First-principles data

Measurements on CsNbF6 (R-3) find a volume of 18.22 Å³/atom (diffraction). Within DFT (PBE), CsNbF6 (Cmcm) is found to have a volume per atom of 35.1 Å3/atom.

Within r2SCAN+U, triclinic Ag$_3$Co$_2$F$_7$ (#1) is found to have a volume per atom of 13.4 Å3/atom.

Within DFT (r2SCAN), monoclinic Ca$_3$Mg$_5$Si$_4$ (#6) is found to have a volume per atom of 21.9 Å3/atom.

Within DFT (r2SCAN), Fe7Pt2Ga (Cmmm) is found to have a volume per atom of 12.9 Å3/atom.

triclinic Ti$_2$NbBr$_6$ (#2) was studied in r2SCAN+rVV10, where its volume per atom equals 25.2 Å3/atom.

Within DFT (PBE), rhombohedral TiFeH$_6$ (#148) is found to have a volume per atom of 5.8 Å3/atom.

Lu2OsCl2 (R-3m) (no spin) was studied in r2SCAN+rVV10, where its volume per atom equals 22.0 Å3/atom.

Within hybrid DFT (HSE06), tetragonal CuAuS (#139) (treated as non-magnetic) is found to have a volume per atom of 21.3 Å3/atom.

orthorhombic La$_3$U$_2$Pt$_2$In$_4$ (#55) was studied in DFT (r2SCAN), where its volume per atom equals 26.8 Å3/atom.

Within DFT (r2SCAN), tetragonal EuHfO$_3$ (#140) is found to have a volume per atom of 13.6 Å3/atom.

Within r2SCAN+U, triclinic Cs$_6$FeMo$_2$O$_{10}$ (#2) is found to have a volume per atom of 25.3 Å3/atom.

trigonal Be$_2$CdAs$_2$ (#164) was studied in DFT (r2SCAN), where its volume per atom equals 16.8 Å3/atom.

Within DFT (r2SCAN), orthorhombic Cs$_3$Ag$_3$P$_2$ (#63) is found to have a volume per atom of 32.5 Å3/atom.

tetragonal SrAl$_2$Te$_4$ (#97) was studied in r2SCAN+rVV10, where its volume per atom equals 33.0 Å3/atom.

In the lab, Ba2ZrO4 (I4/mmm) shows a volume of 17.16 Å³/atom (diffraction). Ruddlesden-Popper Ba$_2$ZrO$_4$ (#139) was studied in DFT (PBE), where its volume per atom equals 17.2 Å3/atom.

Measurements on CrB (Cmcm) find a volume of 8.55 Å³/atom (diffraction). Within DFT (r2SCAN), orthorhombic chromium monoboride (CrB) (#63) (treated as non-magnetic) is found to have a volume per atom of 8.2 Å3/atom.